Calculated properties

Calculations on Tm2Ir5B4 [Fmmm] with r2SCAN, at 300 K with vibrations yield a r2SCAN volume at 300 K including vibrational effects of 13.64 Å3/atom. Calculations on Ga3Al2SiSb4 [C2] with r2SCAN, at 300 K with vibrations yield a r2SCAN volume at 300 K including vibrational effects of 27.80 Å3/atom. In experiments on AlTaO4 (C2/m), the volume is 11.73 Å³/atom (diffraction). Calculations on AlTaO4 [C2/m] with r2SCAN, at 300 K with vibrations yield a r2SCAN volume at 300 K including vibrational effects of 11.84 Å3/atom. With r2SCAN, at 300 K with vibrations, we obtain for Er3NiSi3 [C2/m] a r2SCAN volume at 300 K including vibrational effects of 19.16 Å3/atom. With r2SCAN, at 300 K with vibrations, we obtain for SrCdSbH [P4/nmm] a r2SCAN volume at 300 K including vibrational effects of 23.88 Å3/atom. With r2SCAN, at 300 K with vibrations, we obtain for CoNiBeSi [P42/mmc] a r2SCAN volume at 300 K including vibrational effects of 9.80 Å3/atom. Calculations on Mg3Pd2AuH3 [Pmmm] with r2SCAN, at 300 K with vibrations yield a r2SCAN volume at 300 K including vibrational effects of 12.57 Å3/atom. In the lab, CuInS2 (I-42d) shows a volume of 21.04 Å³/atom (diffraction). Calculations on CuAu-ordered CuInS2 [P-4m2] with r2SCAN, at 300 K with vibrations yield a r2SCAN volume at 300 K including vibrational effects of 21.44 Å3/atom.